First-principles data

## MgZrSb2 in R-3m
DFT-PBEsol results
DOS within ~0.2 eV of E_F: 0.361 states/eV per atom
mean Fermi velocity ⟨v_F⟩: 5.566 10⁵ m/s

## SrMg2Bi2 in P-3m1
PBE+D3(BJ) results
electron effective mass m*: 0.04 mₑ

## Pb4GeSn3 in P2
DFT-r2SCAN results
mean bond length between the Pb site and its 4 nearest neighbours: 2.927 Å

## ReO3-type tungstic oxide, -1% uniaxial strain along [110]
GW (G₀W₀@PBE) results
calculated bandgap energy: 0.99 eV
experiment: unstrained WO3 (phase not stated): band gap = 2.8 eV (indirect, approximate)

## Pb2BiTaO6 in P4/mmm
SevenNet-0 (machine-learned potential) results
volume: 15.7 Å³ per atom

## Hf2ZrSe6 in Immm
DFT-PBE results
remark: doubtful: it includes the strain energy of another functional's geometry
enthalpy of formation: -1.00 eV atom⁻¹

## CaPdCoSb2 in I-4m2, on the lattice of CaPdCoAs2
optB88-vdW results
calculated bandgap energy: 0.00 eV

## TiSn2SiO8 in P3m1, at 4 GPa
DFT-PBEsol results
remark: doubtful
directional harmonic mean hole mass ⟨1/m_h*⟩⁻¹: 3.045 mₑ

## Ge2Ga2Te5 in P-3m1
MS2 results
remark: doubtful: it includes the strain energy of another functional's geometry
enthalpy of formation: -0.13 eV atom⁻¹

## CuAl in Pm-3m
DFT-PBEsol results
volume: 12.9 Å³ per atom
experiment: CuAl (C2/m): volume = 14.03 Å³/atom (diffraction)

## Li3Al2Bi2 in C2/m, -2.4% biaxial strain in the (100) plane, other dimensions held
DFT-PBEsol results
remark: doubtful
energy relative to the unstrained structure: 6.600 meV atom⁻¹

## Ba2SrCo3O6 in P6322
PBE+U results
lattice parameter a: 6.605 Å
unit cell dimension c: 11.71 Å

## AuIn in Pm-3m
r2SCAN+rVV10 results
volume: 20.3 Å³ per atom

## Ga3AsSb2 in I-4m2
MACE-MPA-0 (machine-learned potential) results
modulus of rigidity (Hill average): 26.90 GPa
aggregate Young's modulus Y (VRH): 68.55 GPa
C11: 91.87 GPa
C12: 18.68 GPa
C13: 40.04 GPa
C33: 73.94 GPa

## MnFe3PdNi3 in P4mm, +1% uniaxial strain along [110]
optB88-vdW results
net spin moment: 1.77 Bohr magnetons per atom

## ThZn2 in P6/mmm, +2.4% shear strain between [1-100] and [11-20]
DFT-r2SCAN results
lowest optical-branch frequency at the BZ center (negative for an imaginary mode): 111.2 cm^-1